DFT results

Task: estimate the MACE-MPA-0 (machine-learned potential) result for PtTi$_{3}$Si$_{4}$ in No. 6 ((001) in-plane biaxial strain of -0.8%).
Answer: volume per atom 14.6 Å³/atom

Q: What does PBE give for TaNb5Mo6Al4 in C2 (-2.4% biaxial strain in the (001) plane)?
A: The volume per atom is 15.8 Å³/atom.

Task: estimate the PET-MAD-S 1.6 (machine-learned potential) result for Ru3Rh in P-6m2 (-0.5% biaxial strain in the (0001) plane).
Answer: volume per atom 13.5 Å³/atom

Q: What does SevenNet-l3i5 (machine-learned potential) give for ramsdellite MnO$_{2}$ ((001) in-plane biaxial strain of +3%)?
A: The volume per atom is 10.9 Å³/atom.
In the lab, unstrained MnO2 (Pnma) shows a volume of 9.87 Å³/atom (diffraction).

Q: What does PBEsol give for AlBN$_{2}$ in No. 8?
A: The volume per atom is 9.1 Å³/atom.

Q: What does MACE-MPA-0 (machine-learned potential) give for AlAuNi$_{2}$Sb$_{2}$ in No. 160?
A: The volume per atom is 18.3 Å³/atom.

Q: What does r2SCAN give for TiZrCa$_{2}$O$_{6}$ in No. 123?
A: The volume per atom is 12.7 Å³/atom.

Q: What does r2SCAN give for Zn$_{3}$Pt$_{3}$Ge$_{2}$ in No. 6 ((001) in-plane biaxial strain of -2.4%) (remark: doubtful: it relaxed to a cell whose proportions differ from the given one's by over 8%)?
A: The volume per atom is 15.9 Å³/atom.

Q: What does rigid-ion Morse (force field) give for ZrAl$_{2}$BaO$_{6}$ in No. 155 (at a pressure of 2 GPa)?
A: The volume per atom is 10.8 Å³/atom.

Q: What does LDA give for AgMgP in No. 189?
A: The volume per atom is 16.8 Å³/atom.

Q: What does PET-MAD-S 1.6 (machine-learned potential) give for ZrHfCN in No. 123 (at a pressure of 1.5 GPa)?
A: The volume per atom is 12.3 Å³/atom.

Q: What does PBE give for TaMo5N6 in P-6m2?
A: The volume per atom is 10.3 Å³/atom.

Task: estimate the PET-OMat-S (machine-learned potential) result for Mo$_{2}$W$_{3}$N$_{5}$ in No. 38 ((100) in-plane biaxial strain of +0.8%).
Answer: volume per atom 10.4 Å³/atom

Q: What does PBEsol give for Zr$_{3}$Hf in No. 194?
A: The volume per atom is 22.2 Å³/atom.

Task: estimate the rev-vdW-DF2 result for W2SSe2Te in P3m1 (P3m1 order with 13% unlike pairs).
Answer: volume per atom 21.0 Å³/atom

Q: What does r2SCAN+rVV10 give for SrTiO3 in P4mm?
A: The volume per atom is 11.8 Å³/atom.
As measured, SrTiO3 (Pm-3m) has a volume of 11.91 Å³/atom (diffraction).

Q: What does r2SCAN give for Hf2ZrNbO8 in P-4m2 (-0.75% uniaxial strain along [110])?
A: The volume per atom is 10.9 Å³/atom.

Task: estimate the PBEsol result for SbGaNP in No. 6 (+0.75% [001] uniaxial strain).
Answer: volume per atom 18.6 Å³/atom

Q: What does PBEsol give for δ-HfN?
A: The volume per atom is 11.4 Å³/atom.
Measurements on it find a volume of 11.53 Å³/atom (diffraction).

Task: estimate the r2SCAN result for α-Si3N4 in P31c (-3% uniaxial strain along [1-100]).
Answer: volume per atom 10.3 Å³/atom
Measurements on unstrained Si3N4 (P31c) find a volume of 10.49 Å³/atom (diffraction).

Task: estimate the PBEsol result for Ba2PrCu3O7 in Pmmm.
Answer: volume per atom 13.3 Å³/atom
Experimentally, Ba2PrCu3O7 (Pmmm) has a volume of 13.85 Å³/atom (diffraction).

Q: What does PET-OMAD-S (machine-learned potential) give for InGaN2 in P3m1?
A: The volume per atom is 13.4 Å³/atom.

Task: estimate the PET-OMAD-S (machine-learned potential) result for Zr$_{3}$HfO$_{8}$ in No. 123 (at a pressure of 5 GPa).
Answer: volume per atom 10.5 Å³/atom

Q: What does PBE give for Bi$_{4}$Zn$_{5}$Mg in No. 111?
A: The volume per atom is 29.3 Å³/atom.

Q: What does PBE give for γ-Co$_{2}$SiO$_{4}$ ((001) in-plane biaxial strain of -1.5%)?
A: The volume per atom is 9.6 Å³/atom.
As measured, unstrained Co2SiO4 (Pnma) has a volume of 10.62 Å³/atom (diffraction).

Q: What does PBE give for PtCo2Al6 in P4/mmm (at 8 GPa)?
A: The volume per atom is 15.0 Å³/atom.

Q: What does SCAN give for zinc-blende GaSb in No. 216 ((001) in-plane biaxial strain of +3%)?
A: The volume per atom is 29.6 Å³/atom.

Task: estimate the PET-OMat-S (machine-learned potential) result for InC in No. 225.
Answer: volume per atom 13.9 Å³/atom

Task: estimate the PET-OMAD-S (machine-learned potential) result for Sc$_{2}$O$_{2}$Te in No. 139.
Answer: volume per atom 15.6 Å³/atom

Q: What does r2SCAN+rVV10 give for Hf3ZrSe5Te3 in Pm?
A: The volume per atom is 27.6 Å³/atom.

Q: What does PET-MAD-S 1.6 (machine-learned potential) give for NbTa$_{5}$N$_{6}$ in No. 8?
A: The volume per atom is 11.5 Å³/atom.

Q: What does PET-OMAD-S (machine-learned potential) give for AlGa$_{3}$PAs$_{3}$ in No. 38?
A: The volume per atom is 22.1 Å³/atom.